Formula & Symmetry & System & Functional & Remark & Result & observed \\
\hline
TiNbTa2N4 & Pmm2 & - & GGA-PBEsol & - & volume 10 Å³ per atom & - \\
AuNaC2 & P4/mmm & - & r²SCAN & - & calculated band gap 1.3 eV & - \\
GeTe2 & Fdd2 & -3% (001) biaxial strain & PET-OMat-S+D3(BJ) (machine-learned potential) & - & volume 34 Å³ per atom & - \\
SnCu4Ni & F-43m & - & WC & doubtful: it includes the strain energy of another functional's geometry & formation energy 0.1 eV per atom & - \\
Ta3VW4 & P4/mmm & - & HSE & without LO-TO splitting & highest zone-center phonon 306 cm⁻¹ & - \\
PtHf2S5Se & P3m1 & +1% uniaxial strain parallel to [1-100] & HSE06+D3(BJ) & - & lowest optical phonon at the zone centre (negative if imaginary) 26.87 cm⁻¹ & - \\
TiHf3CN3 & Pm-3m & - & PBEsol+DMFT & - & largest lasting moment of a d shell in the paramagnet 0.212 μB; largest instantaneous moment of a d shell 1.472 μB; mass enhancement of the quasiparticles 1.183 & - \\
anti-ReO3 Cu3N & - & - & rev-vdW-DF2 & - & volume 14 Å³ per atom & volume 13.87 Å³/atom (diffraction) \\
AlBaF6 & Fm-3m & - & r²SCAN & - & density of states within about 0.2 eV of the Fermi level 1.860 states/eV per atom & - \\
MgPd3 & I4/mmm & - & DFT-LDA & - & density of states within about 0.2 eV of the Fermi level 0.695 states/eV per atom; mean Fermi velocity 2.716 10⁵ m/s & - \\
InRh2Ti & P4/mmm & - & HSEsol & without LO-TO splitting & highest zone-center phonon 288 cm⁻¹ & - \\
ZnHg3La4 & P4/mmm & under 8 GPa & MACE-MPA-0 (machine-learned potential) & without LO-TO splitting & highest zone-center phonon 144 cm⁻¹ & - \\
NaAsS2 & R-3m & - & r²SCAN & - & calculated smallest direct gap 1.903 eV & NaAsS2 (P21/c): band gap 2.23 eV \\
Cd3Hg2S3Se2 & R3m & - & Stillinger-Weber (force field) & - & bulk modulus 58 GPa & - \\
Cu2AlNi & I-4m2 & - & WC & - & density of states within about 0.2 eV of the Fermi level 0.433 states/eV per atom; mean Fermi velocity 6.597 10⁵ m/s & - \\
BaHBrCl & Pm & - & r2SCAN+D4 & - & highest zone-centre vibration of the computed cell 4350 cm⁻¹ & - \\
GeHgSe2 & R3m & on the lattice of SnHgSe2 & rVV10 & - & lowest optical phonon at the zone centre (negative if imaginary) 21.89 cm⁻¹ & - \\
B1 ScS & - & - & r²SCAN & - & lattice constant a 5.208 Å; density 3.621 g/cm³; mean distance to the nearest neighbour 2.604 Å; shortest distance from S to its first shell of neighbours 2.604 Å; longest distance from S to its first shell of neighbours 2.604 Å & a = 5.19 Å (NaCl type, 298 K), density 3.66 g/cm³ (NaCl type, 298 K) \\
MgZnO2 & P-4m2 & - & PET-OMAD-S (machine-learned potential) & - & elastic Debye temperature 462.1 K & - \\
AlAgTe2 & I-42d & -0.8% uniaxial strain parallel to [110] & r2SCAN+SOC & - & energy relative to the unstrained cell 0.293 meV/atom; uniaxial stress, positive in tension -0.381 GPa & - \\
HgBr & I4/mmm & in the unit cell of HgCl & M06-SX & - & calculated smallest direct gap 3.772 eV & - \\
NaLi2VS2Se2 & Cmm2 & - & r²SCAN & - & density 2.034 g/cm³; mean distance to the nearest neighbour 2.336 Å; lattice constant a 8.276 Å; lattice constant b 8.851 Å; lattice constant c 6.905 Å; mean distance from Li to its 4 nearest neighbours 2.506 Å & - \\
TlYSSe & P-6m2 & - & GLLB-SC & - & hole mass (harmonic mean over directions) 0.360 m_e & - \\
AlIn2PAs2 & P3m1 & - & PET-MAD-S 1.6 (machine-learned potential) & - & lowest optical phonon at the zone centre (negative if imaginary) 47.92 cm⁻¹; mean lattice thermal conductivity at 300 K 23.52 W/(m K); lattice thermal conductivity across the c axis at 300 K 26.36 W/(m K); lattice thermal conductivity along the c axis at 300 K 17.85 W/(m K); mean lattice thermal conductivity at 300 K with a single isotope of each element 23.58 W/(m K) & - \\
Bi4Sb2S3 & P-3m1 & - & sX-LDA & - & calculated band gap 0.6 eV & - \\
SnSi3 & P-4m2 & at 2 GPa & HSE & - & calculated band gap 0.7 eV & - \\
CdFrICl2 & P4/mmm & - & PBE0 & - & calculated band gap 2.5 eV & - \\
CuAlRu2 & R-3m & - & HISS & - & calculated band gap 0.0 eV & - \\
LaSeO3F & P2_1/m & - & r²SCAN & - & volume 19 Å³ per atom & - \\
ZrMg2SO3 & Cm & - & DFT-LDA & - & volume 15 Å³ per atom & - \\
TiZrBa2O6 & Fm-3m & +1.5% uniaxial strain parallel to [111] & TM & - & volume 14 Å³ per atom & - \\
Zn2MgS3 & I-4m2 & [001], [110] shear strain component = +0.75% & r2SCAN0 & - & calculated smallest direct gap 4.641 eV & - \\